Simulation summary

GeSi<sub>3</sub>O<sub>8</sub> (P2/m) | DFT-PBE | Voigt–Reuss–Hill shear modulus 176.0 GPa | Young's modulus (Voigt–Reuss–Hill average) 428.1 GPa | ν (Hill average) 0.216 | longitudinal sound speed in the polycrystalline material 10.21 km/s | aggregate shear-wave velocity V<sub>S</sub> 6.143 km/s
Ti<sub>3</sub>Mo<sub>3</sub>Al<sub>2</sub>C<sub>4</sub> (P-3m1) | DFT-PBE | density of states within about 0.4 eV of the Fermi energy 0.385 states/eV per atom
MoAg<sub>6</sub> (Fm-3m) | WC | magnetic moment 0.57 μ_B/atom
cadmium sulfide (CdS) (P6<sub>3</sub>mc), on the lattice of CdSe | mBJ | reciprocal of the direction-averaged inverse hole effective mass 0.623 m_e [experimental value: unstrained CdS (P63mc): hole mass 0.8 m_e (300 K)]
HfTi<sub>5</sub>N<sub>6</sub> (P-6m2) | PW91 | density of states within about 0.4 eV of the Fermi energy 0.381 states/eV per atom
In2Co3Ni3C2 (P-4m2) | DFT-PBEsol | V/N 11.0 Å3/atom
Ga<sub>4</sub>Se<sub>3</sub>S (P3m1) | PBE+D3(BJ) | lattice parameter along the a axis 3.729 Å | lattice parameter c 15.72 Å | mass density 4.805 g cm⁻³ | average distance from each atom to its closest neighbor 2.436 Å | shortest Ga–X distance (X in the first shell) 2.384 Å | longest Ga bond length in the first coordination shell 2.465 Å
Co5Ni (P2/m), +0.75% biaxial strain in the (001) plane | DFT-PBEsol | magnetic moment 1.46 μ_B/atom
GaSc<sub>5</sub>N<sub>6</sub> (Amm2), -1% biaxial strain in the (001) plane | DFT (r2SCAN) | V/N 13.0 Å3/atom
wurtzite zinc oxide (P6<sub>3</sub>mc), -1% uniaxial strain along [1-100] | PBE+U | reciprocal of the direction-averaged inverse hole effective mass 0.605 m_e [experimental value: unstrained ZnO (P63mc): hole mass 0.59 m_e (overall value)]
Mo<sub>4</sub>S<sub>6</sub>SeTe (Pm) | SevenNet-l3i5+D3(BJ) (machine-learned potential) | V/N 18.5 Å3/atom
TaWN (P3m1), on the lattice of TaWC | DFT-PBE | density of states within about 0.2 eV of the Fermi energy 0.624 states/eV per atom | Fermi-surface average of v<sub>F</sub> 5.833 10⁵ m/s | ħω_p (directional average) 6.952 eV | unscreened plasma energy in the basal plane 6.566 eV | Drude plasma energy ħω_p along the c axis 7.665 eV | ⟨ρλ⟩ (orientational average) 6.554 10⁻¹⁶ Ω m²
rhombohedral perovskite lanthanum aluminate | DFT-PBEsol | softest optical mode frequency at q = 0 (negative if unstable) 25.85 cm-1 | mean high-frequency relative permittivity 4.756 | orientationally averaged refractive index in the long-wavelength limit 2.181 | birefringence Δn (n<sub>e</sub> − n<sub>o</sub>) -0.019 [experimental value: electronic permittivity 4.51 (perovskite, single crystal, FTIR reflectivity with factorized TO-LO fit), refractive index 2 (single crystal, at 611 nm)]
CSi11 (Pmm2) | SevenNet-0 (machine-learned potential) | V/N 18.4 Å3/atom
TiNbCo<sub>3</sub>Al<sub>3</sub> (P-4m2) | DFT-PBEsol | calculated energy band gap 0.00 eV
PdPt<sub>3</sub> (R-3m) | DFT-PBEsol | formation energy -0.02 eV/atom
cubic VFeSb | DFT-PBEsol | V/N 15.6 Å3/atom
TiSiC<sub>2</sub> (P6<sub>3</sub>mc) | DFT-PBEsol (remark: without LO-TO splitting) | highest Γ-point phonon frequency 797 cm-1
MnBi<sub>2</sub>O<sub>4</sub> (P4/ncc) | PBE+U | maximum atom-resolved spin moment 4.500 μB
SrCaTi<sub>2</sub>O<sub>6</sub> (Cmcm), +2% biaxial strain in the (001) plane | DFT-PBEsol | V/N 11.9 Å3/atom
GaAl2Bi3 (P3m1) | DFT-PBEsol | mass density 6.508 g cm⁻³ | average distance from each atom to its closest neighbor 2.744 Å | lattice parameter along the a axis 4.489 Å | lattice parameter c 10.97 Å | average of the 4 shortest interatomic distances from the Bi site 2.747 Å
Ti<sub>3</sub>VWC<sub>5</sub> (R3m) | PET-OMat-S (machine-learned potential) | softest optical mode frequency at q = 0 (negative if unstable) 87.36 cm-1
V2AlO4 (I41/amd), -1.5% biaxial strain in the (001) plane | DFT-PBEsol | maximum atom-resolved spin moment 1.909 μB
Ti<sub>2</sub>Si<sub>3</sub>C<sub>3</sub>Sn<sub>2</sub> (P3m1) | DFT-PBEsol | formation energy 0.31 eV/atom